rev-vdW-DF2 run on Sc2Ge2Te5 [P-3m1, no. 164], Sb replacing Te (next to 3 Sc), site fraction 1/20 finished: unit cell dimension a = 4.156 Å, lattice constant c = 17.04 Å, average distance from the dopant site to its 3 nearest neighbors = 2.867 Å, per-atom volume change ΔV/V0 = -0.802 %
PET-OMat-S (machine-learned potential) run on CoNi3GeSi3 [Pm, no. 6] (remark: doubtful: the cell and its end members may not have kept one structure) finished: enthalpy of mixing ΔH_mix from the Pm end members Ni4GeSi3 and Co4GeSi3 = -12.02 meV/atom
DFT-LDA run on orthorhombic platinum silicide(100), 11.3 Å slab (remark: doubtful: it includes the strain energy of another functional's geometry) finished: specific surface energy = 1.87 J/m²
DFT (PBE) run on MnPBr [Pca21] (remark: not the ground state) finished: cell volume per atom = 17.1 A^3/atom
r2SCAN+rVV10 run on CsInSe3(100) [P21/c, no. 14], 8.0 Å slab (remark: doubtful: it includes the strain energy of another functional's geometry) finished: specific surface energy = 0.17 J/m²
MACE-MPA-0 (machine-learned potential) run on Ga3As2PO12 [C2, no. 5] finished: K0 = 29 GPa
DFT (PBEsol) run on MnCoFe4O8 [F-43m, no. 216] finished: DOS within ~0.4 eV of EF = 0.793 states/eV per atom, spin polarization near the Fermi level = -84.26 %, largest local magnetic moment (spin contribution) = 3.947 Bohr magnetons
HSE06@PBE run on Ca2WMoO8 [C2, no. 5] finished: calculated largest eigenvalue gap in the neighborhood of the Fermi level = 5.415 eV, calculated ε(lowest unoccupied) − ε(highest occupied) = 5.415 eV
DFT (PBEsol) run on TaC (tantalum carbide), (001) thin film, approximately 11 Å thick, with Ti on the outermost Ta sites finished: calculated band gap = 0.00 eV
DFT (PBE) run on rhombohedral germanium selenide(11-20) [R3m, no. 160], 7.8 Å slab finished: valence band maximum below the vacuum level = 4.71 eV [measured: GeSe (orthorhombic (GeS-type, Pnma)): ionisation energy = 5.47 eV (photoemission)]
revTPSS run on MoV4Si3 [I4/mcm, no. 140] (remark: doubtful: it includes the strain energy of another functional's geometry) finished: formation energy from the elements = -0.61 eV atom⁻¹
MACE-MPA-0 (machine-learned potential) run on PtTe [R-3m, no. 166] finished: formation energy from the elements = -0.39 eV atom⁻¹